iron disilicide(100) in P4/mmm, tetragonal
functional: r2SCAN meta-GGA
WF: 4.46 eV
experiment: FeSi2 (Cmce): work function 4.7 eV (film, ultraviolet photoelectron spectroscopy)

Cr5Ge in C2/c, monoclinic
functional: r2SCAN meta-GGA
density: 6.80 g/cm^3
energy relative to the most stable decomposition products: 28 meV atom⁻¹
cohesive energy (E_coh): 3.53 eV per atom
D(E_F): 0.51 per eV per atom

Mg5CBi2 in C2/m, monoclinic
functional: r2SCAN+rVV10
volume: 20.9 Å³/atom

MnRu2Se5 in P21, monoclinic
functional: r2SCAN meta-GGA
magnetization M: 0.00 μB/atom

Ti11Mn8SnH8 in C2/m
functional: r2SCAN meta-GGA
max. atomic moment: 3.08 μ_B
saturation magnetisation μ_0M_s: 0.41 T
absolute value of the spin polarization at E_F: 33 %

ScAlTe3 in Cmc21, orthorhombic, spin-paired calculation
functional: r2SCAN+rVV10
formation energy: -0.98 eV per atom

Heusler ScPd2Al in Fm-3m
functional: r2SCAN meta-GGA
magnetization M: 0.00 μB/atom

CuHgO2 in P21/c, monoclinic
functional: r2SCAN+U
calculated min. direct gap: 1.72 eV

AgFeO(SeO3) in P-1
functional: r2SCAN+U+rVV10
density: 5.46 g/cm^3
energy relative to the most stable decomposition products: 97 meV atom⁻¹

RhZrTe4 in Pmn21
functional: r2SCAN+rVV10
density: 7.04 g/cm^3
cohesive energy (E_coh): 4.32 eV per atom
D(E_F): 0.435 per eV per atom

PbGe2O6 in P21212, orthorhombic
functional: r2SCAN meta-GGA
volume: 10.6 Å³/atom

MoCoPd3P5 in P1, triclinic
functional: r2SCAN+rVV10
magnetization M: 0.00 μB/atom

Mn2Co2Al3 in I4/mmm, tetragonal
functional: r2SCAN meta-GGA
max. atomic moment: 3.14 μ_B
saturation magnetisation μ_0M_s: 0.00 T
absolute value of the spin polarization at E_F: 0.00 %
E(lowest non-FM order) − E(FM): -40.8 meV per magnetic atom

TlZr2O2 in I4/mmm
functional: r2SCAN meta-GGA
formation energy: -2.23 eV per atom

Th2Mn3Si in R-3m, rhombohedral
functional: r2SCAN meta-GGA
remark: the magnetic order is undecided
max. atomic moment: 3.63 μ_B
saturation magnetisation μ_0M_s: 0.00 T
absolute value of the spin polarization at E_F: 0.00 %
E(lowest non-FM order) − E(FM): -68 meV per magnetic atom

disodium acetylide in Immm, orthorhombic
functional: LAK
magnetization M: 0.00 μB/atom